Computed values

With r2SCAN meta-GGA, we obtain for rubidium iron oxide (Rb₂Fe₅O₉) (No. 164) a density of 4.61 g/cm³, an energy above competing phases of 27 meV/atom, a cohesive energy of 4.83 eV/atom and a states at Fermi level of 0.22 per eV per atom. With HSE06 hybrid DFT, we obtain for NaLiMnTe2 (P3m1) a calculated least direct gap of 2.68 eV. With HSE06 hybrid DFT, we obtain for MnRbSbSe₃ (No. 36) a calculated band gap of 1.16 eV. With GW (G0W0 from HSE06), we obtain for K₉C₄N₁₁ (No. 1) (start: HSE06) a calculated band gap of 6.07 eV. With r2SCAN+rVV10, we obtain for cesium strontium chloride (Cs₄SrCl₆) (No. 167) a density of 3.37 g/cm³, an energy above competing phases of 15 meV/atom and a cohesive energy of 3.67 eV/atom. Calculations on PdSBr2 (P-1) with r2SCAN+rVV10 yield a magnetic moment of 0.00 μB/atom. Calculations on Fe₂Mn₃SiO₈ (No. 156) with r2SCAN+U yield a largest atomic moment of 4.03 μB, a magnetisation of 0.37 T and a lead of parallel spins over the best other order of -187 meV per magnetic atom. With GGA-PBE, we obtain for half-Heusler TiPdSn (F-43m) a formation energy of -0.58 eV/atom. Calculations on manganese titanium oxide (MnTi₂O₄) (No. 88) with r2SCAN+U+rVV10 yield a density of 4.41 g/cm³ and an energy above competing phases of -3 meV/atom. In the lab, MnTi2O4 (spinel, Fd-3m) shows a density of 4.37 g/cm³ (pycnometry). Calculations on CaMgIn (P-62m) with GGA-PBE yield a formation energy of -0.33 eV/atom. With r2SCAN meta-GGA, we obtain for V₂CH (No. 164) a formation energy of -0.51 eV/atom. With r2SCAN meta-GGA, we obtain for thallium tungsten oxide (Tl₄WO₅) (No. 79) a volume of 18.2 Å³/atom. With r2SCAN+rVV10, we obtain for cadmium tantalum sulfide (CdTa₂S₄) (No. 156) a volume of 20.1 Å³/atom. With r2SCAN meta-GGA, we obtain for RbK2FeO5 (I4/mcm) a magnetic moment of 0.11 μB/atom. With r2SCAN+rVV10, we obtain for Cs2CaCl4 (I4/mmm) a density of 3.05 g/cm³, an energy above competing phases of 7 meV/atom and a cohesive energy of 3.87 eV/atom. Calculations on AlPO₄-34 with r2SCAN meta-GGA yield a volume of 22.8 Å³/atom. Measurements on AlPO4 (P3221) find a volume of 12.88 Å³/atom (298 K, diffraction).